Computed values

Compound, Space group, System, Functional, Calculated band gap [eV], observed
CaGa2Al, #62, "(0 0 1)-oriented surface, 5.6-Å-thick slab", hybrid DFT (HSE06), 0.0, -
Tl2HgBr4, #12, -, DFT (PBEsol), 1.7, -
RuPdGa2, -, "film, in (110) orientation,, ~9 Å thick, outermost Ga replaced by Sn", hybrid DFT (HSE06), 0.0, -
Fe7Ni3, #12, "(1 0 0)-oriented surface, 6.3-Å-thick slab", hybrid DFT (HSE06), 0.0, -
MgNi5, Cmmm, -, r²SCAN+rVV10, 0.0, -
CsRbSrSn2S4, #8, -, evGW0@PBEsol, 1.8, -
NiSn, #191, "(10-11)-oriented surface, 8.3-Å-thick slab", hybrid DFT (HSE06), 0.0, -
chalcostibite copper antimony disulphide, -, -, LAK, 1.2, "band gap = 1.5 eV (direct, p-type)"
wurtzite cadmium(II) telluride, #186, -, DFT (PBEsol), 0.7, "CdTe (P63mc): band gap = 1.47 eV (film, UV-Vis absorption)"
Ta2VMo3, #123, "(1 0 1)-oriented surface, 6.0-Å-thick slab", hybrid DFT (HSE06), 0.0, -
Hf3ZrMo2Si4, #38, -, HISS, 0.0, -
HfSnO4, #13, -, HISS, 6.3, -
CuAgZnBr4, #16, -, BLYP+U, 1.9, -
Sc5SnTe5, #12, "(1 0 0)-oriented surface, 6.1-Å-thick slab", HSE12s, 0.0, -
MnCo10Ni, #25, -, PBEsol+DMFT, 0.0, -
TiNiP, Pnma, "(001) surface, 3.4 Å film", DFT (r2SCAN), 0.0, -
InAl3Te2S2, #8, -, LC-ωPBE+SOC, 4.3, -
MgZnO2, #26, "(0 1 0)-oriented surface, 5.6-Å-thick slab", HSE06@PBE, 3.8, "Mg0.5Zn0.5O (alloy): band gap = 4.5 eV (film, metastable solid solution)"
MoWCl6Br2, #44, -, r²SCAN+rVV10, 0.2, -
Hf4NbC2N3, #107, -, hybrid DFT (HSE06), 0.0, -
Au4In2SnSb, I4/mmm, "(100) surface, 14.0 Å film", hybrid DFT (HSE06), 0.0, -
zircon-type ScVO4, I41/amd, "(110) surface, 9.6 Å film", HISS, 4.8, "bulk ScVO4 (I41/amd): optical gap = 3.49 eV (77 K, lowest band of the luminescence excitation spectrum)"
Ta5Mn4Fe, P4/mmm, -, HISS, 0.0, -
Li3Hg2In3S8, #81, -, DFT (LDA), 1.2, -
Zn3Sb2O6, #14, -, hybrid DFT (HSE06), 4.1, -
Ba2HgSbBi, #36, "(1 0 0)-oriented surface, 9.8-Å-thick slab", DFT (r2SCAN), 1.0, -
InGeBr3, #148, -, hybrid DFT (HSE06), 2.1, -
MnCr2O8, #147, -, GW (G₀W₀@r²SCAN), 2.9, -
WRu4Al3, I4/mmm, -, hybrid DFT (HSE06), 0.0, -
zirconium(IV) oxide, #12, -, HISS+SOC, 6.6, ZrO2 (phase not stated): band gap = 5.8 eV
SrPbZnReO6, I-4, -, hybrid DFT (HSE06), 0.0, -
CaBiS2Br, #12, -, vdW-DF3-opt2, 1.9, -